formula; space group; method; remark; maximum zone-center phonon frequency (no LO-TO splitting) [cm⁻¹]; measured
Ni₂Co₃O₈; #2; r2SCAN+U; without LO-TO splitting; 709; -
zircon-type ScPO4; I41/amd; r2SCAN meta-GGA; without LO-TO splitting; 1081; -
La₆NbO₁₂; #148; r2SCAN meta-GGA; without LO-TO splitting; 675; -
Bi₂O₂Se; #139; r2SCAN meta-GGA; without LO-TO splitting; 433; -
MnC4N6; P42/mnm; r2SCAN meta-GGA; without LO-TO splitting; 2327; -
Sr3Mn2O6; R-3c; r2SCAN+U; without LO-TO splitting; 616; -
PbSe2; I4/mcm; r2SCAN+rVV10; "has imaginary modes; without LO-TO splitting"; 272; -
AgAuGa₂Se₄; #82; r2SCAN+rVV10; "has imaginary modes; without LO-TO splitting"; 244; -
AgBi₃O₆; #10; r2SCAN meta-GGA; "has imaginary modes; without LO-TO splitting"; 576; -
Hf₃Cu₄Si₂; #189; r2SCAN meta-GGA; without LO-TO splitting; 377; -
BaAgScTe₂Se; #63; r2SCAN+rVV10; "has imaginary modes; without LO-TO splitting"; 219; -
YPd2Ga; Pnma; r2SCAN meta-GGA; without LO-TO splitting; 240; -
Zn2Mn3O8; P63mc; r2SCAN+U; without LO-TO splitting; 727; -
AgCd₂GaO₄; #121; r2SCAN meta-GGA; without LO-TO splitting; 645; -
spinel CdCr2Se4; Fd-3m; r2SCAN meta-GGA; without LO-TO splitting; 289; highest zone-centre phonon 288 cm⁻¹ (infrared spectroscopy)
M'-type EuTaO₄; -; r2SCAN meta-GGA; without LO-TO splitting; 795; -
Ag2CdSnS4; Pc; r2SCAN+rVV10; without LO-TO splitting; 349; -
ordered Mg₂.₅Zn₀.₅N₂; #59; r2SCAN meta-GGA; without LO-TO splitting; 625; -
Ba₂Mn(BO₃)₂; #12; r2SCAN+U; without LO-TO splitting; 1219; -
Ba3PtS2; Immm; r2SCAN+rVV10; without LO-TO splitting; 202; -
AlTaO₄; #65; r2SCAN meta-GGA; "has imaginary modes; without LO-TO splitting"; 859; -
CaAgCrF₆; #163; r2SCAN+U; "has imaginary modes; without LO-TO splitting"; 572; -
CdI2-type VCl₂; -; r2SCAN+U+rVV10; without LO-TO splitting; 313; -
MgCr₂O₄; #63; r2SCAN+U; without LO-TO splitting; 702; MgCr2O4 (Fd-3m): highest zone-centre phonon 684 cm⁻¹ (single crystal, Raman)
Eu2MgIrO6; P21/c; PBEsol+U; without LO-TO splitting; 677; -
K₅Pb₂S₅; #12; r2SCAN+rVV10; "has imaginary modes; without LO-TO splitting"; 294; -
SrCuF₄; #140; r2SCAN meta-GGA; without LO-TO splitting; 498; -
CsTbSiS4; P212121; r2SCAN+rVV10; without LO-TO splitting; 571; -
TbB₃O₆; #15; r2SCAN meta-GGA; without LO-TO splitting; 1452; -
Mn13Al4Sb2Si2O28; C2/m; r2SCAN+U; without LO-TO splitting; 945; -
Yb₂O₂(CN₂); #164; r2SCAN meta-GGA; without LO-TO splitting; 2126; -
Ca₂MnO₃; #164; r2SCAN+U; without LO-TO splitting; 524; -